r2SCAN meta-GGA run on HfTi₃N₂(010) in Amm2, no. 38, 6.9 Å thick layer finished: mean nearest-neighbour distance = 2.063 Å, distance between the top and bottom atomic planes of the slab = 6.034 Å, minimum nearest-neighbour distance = 1.989 Å
HSEsol run on titanium orthosilicate(100) in Cmmm, no. 65, 15.7 Å thick layer finished: CBM depth below vacuum = 6.34 eV
MACE-MPA-0 (machine-learned potential) run on MoWO6 in P4mm finished: volume = 14.6 Å^3/atom
PET-OMAD-S (machine-learned potential) run on Cd₃Zn₂S₃TeSe in P1, no. 1 finished: G_Hill = 20.76 GPa, isotropic Young's modulus in the Voigt–Reuss–Hill (VRH) scheme = 55.62 GPa, largest normal-mode wavenumber at the simulation cell's Brillouin-zone center = 305.8 cm⁻¹, ΔE_mix vs. Cm Cd₃Zn₂S₃Se₂ and Cm Cd₃Zn₂S₃Te₂ = 3.177 meV per atom, Poisson's ratio from the Hill-averaged bulk and shear moduli = 0.339, speed of sound (longitudinal, polycrystalline) = 4.049 km s⁻¹
DFT (PBE) run on Co2HfSi2 in I4/mmm, (100) surface, 5.5 Å film finished: surface energy σ = 2.69 J m-2
r2SCAN meta-GGA run on ZrTaSi₂ in R3̄m, no. 166, neutral vacant zirconium site, 28-atom host supercell finished: N(E) within ~0.4 eV of E_F = 0.493 states/eV per atom
PBE+D3 run on InGaNAs, (11-20) film, about 8 Å thick (on the ordered crystal's own axes) finished: CBM depth below vacuum = 4.53 eV
DFT (PBE) run on YInZn2Si2N6 in P1 (remark: doubtful) finished: reciprocal of the direction-averaged inverse hole effective mass = 1.423 mₑ
DFT (PBEsol) run on Ge7Si3 in Cm, Sb substituting for Ge (site 1 of 7), 1 in 21 finished: calculated largest gap near E_F = 0.242 eV, calculated energy gap between occupied and unoccupied states = 0.000 eV
DFT (PBEsol) run on Zr₂SiGeO₈ in Pmmm, no. 47 finished: electron effective mass = 0.38 mₑ
HSE06@PBE run on Bi₂Te₂Se in R3m, no. 160, free-standing 2D crystal, 2-layer slab (remark: doubtful) finished: CBM depth below vacuum = 4.07 eV
HSE06 hybrid DFT run on carbon, substitutional oxygen impurity in a sheet, 1 in every 32 substituted (remark: doubtful) finished: calculated largest gap near E_F = 0.809 eV
DFT-LDA run on strontium zinc tungstate in P2₁/c, no. 14 finished: volume = 12.1 Å^3/atom [experiment: volume = 12.52 Å³/atom (diffraction)]
rev-vdW-DF2 run on ZrSSe in P3̄m1, no. 164, free-standing 2D crystal, 4-layer slab finished: ionization potential = 6.00 eV
r2SCAN meta-GGA run on InGaPAs in Pmm2, no. 25 finished: volume = 24.2 Å^3/atom
DFT (PBEsol) run on Ge₃Si₂C in P3m1, no. 156 finished: N(E) within ~0.4 eV of E_F = 0.112 states/eV per atom
DFT (PBEsol) run on TiV₃O₈ in C2/m, no. 12, bismuth on the vanadium site (site 2 of 2), 1 in every 9 substituted finished: ΔE_sub = 4.67 eV
DFT (PBE) run on hafnium orthosilicate(010) in Cmmm, no. 65, 13.1 Å thick layer finished: calculated band gap = 1.71 eV [experiment: bulk HfSiO4 (amorphous): band gap = 6.0 eV]
MACE-MPA-0 (machine-learned potential) run on ferroelectric LiTaO3 in R3c, neutral Li vacancy, 40-atom cell, from the pure elements finished: E_f = 3.50 eV
PBEsol+D3 run on cubic antiperovskite Ca₃GeO finished: bulk modulus B_0 = 68 GPa
WC run on Al₃In₃WO₁₂ in R3, no. 146 (remark: doubtful: it includes the strain energy of another functional's geometry) finished: E_form = -2.21 eV per atom
rev-vdW-DF2 run on W₄S₇Se in P3m1, no. 156, antimony on the selenium site, 1 in every 4 substituted (remark: doubtful) finished: M_tot per cell = 0.418 μ_B, max. atomic spin moment m_s = 0.052 μ_B
DFT (PBEsol) run on rocksalt chromium mononitride, tungsten on the chromium site, 1 in every 16 substituted (remark: not the ground state) finished: lattice constant a = 4.090 Å, average distance from the dopant site to its 6 nearest neighbors = 2.094 Å, ΔV_atom/V_atom = 2.137 %
DFT (PBE) run on NiFe, film with its surfaces parallel to the (101) planes, thickness ≈ 10 Å, indexed as {111} in the underlying cubic cell, Ru substituted for the outermost Fe finished: magnetization M = 1.24 Bohr magnetons per atom